DFT results

PBE+D3 predicts that CuAlTe2 in I-42d has a computed energy gap of 1.20 eV. Experimentally, it has a band gap of 2.06 eV (approximate).
GGA-PBEsol gives Au (gold) a compression modulus of 175 GPa. Experimentally, it has a bulk modulus of 167 GPa (fcc, 298 K).
PBE+U predicts that tetragonal BaCo2O6Sr2 in I4/mmm, tetragonal has a maximum site-projected spin moment of 2.840 μB.
r²SCAN predicts that cubic Sn (tin) in Pm-3m, cubic has a cell volume per atom of 28.6 Å³ per atom. Measurements on Sn (I41/amd) find a volume of 27.05 Å³/atom (diffraction).
r2SCAN+rVV10 predicts that rhombohedral AlAsBN in R3m, rhombohedral (at 0.5 gigapascals) has a cell volume per atom of 12.7 Å³ per atom.
GGA-PBE gives In3PAsSb in Imm2 a cell volume per atom of 30.5 Å³ per atom.
GGA-PBE predicts that ZnSiN2 in R3m (-2% biaxial strain in the (0001) plane) has an energy difference ΔE with respect to the unstrained lattice of 10.92 meV/atom and a mean in-plane stress (negative in compression) of -8.199 GPa.
GGA-PBE gives SnSi2 in C2/m a cell volume per atom of 25.1 Å³ per atom.
LDA gives trigonal HgPbSe2 in P3m1, trigonal a harmonic average of the effective mass of holes over crystal directions of 0.474 m₀.
PET-OMAD-S+D3(BJ) (machine-learned potential) predicts that cubic AgCl4Cu3 in P-43m, cubic has a cell volume per atom of 19.4 Å³ per atom.
GGA-PBEsol predicts that orthorhombic Cd4S3Se in Pmm2, orthorhombic has a computed E_g (direct) of 0.792 eV.
r2SCAN+rVV10 gives monoclinic Co2FeTe4 in C2/m, monoclinic (at 5 gigapascals) (remark: doubtful) a cell volume per atom of 19.1 Å³ per atom.
HSE06@PBE predicts that tetragonal Mg2OS in P4/mmm, tetragonal ((001) in-plane biaxial strain of -0.5%) has a computed E_g (direct) of 4.653 eV.
GGA-PBEsol gives orthorhombic O4SbTa in Cmmm, orthorhombic a computed E_g (direct) of 0.904 eV. In experiments on O4SbTa (Pna21), the band gap is 3.7 eV (powder, diffuse reflectance).
GGA-PBEsol predicts that tetragonal BaO6SrZr2 in P4/mmm, tetragonal has an arithmetic mean of the Voigt and Reuss shear moduli of 95.07 GPa, a Hill Young's modulus E_H of 239.0 GPa, a single-crystal elastic constant C11 of 333.3 GPa, a single-crystal elastic constant C12 of 80.10 GPa and a single-crystal elastic constant C13 of 78.43 GPa.
GFN1-xTB (tight binding) gives monoclinic Mo2S3Se in C2/m, monoclinic ((100) in-plane biaxial strain of +1.6%) a conduction-band effective mass of 0.91 m₀.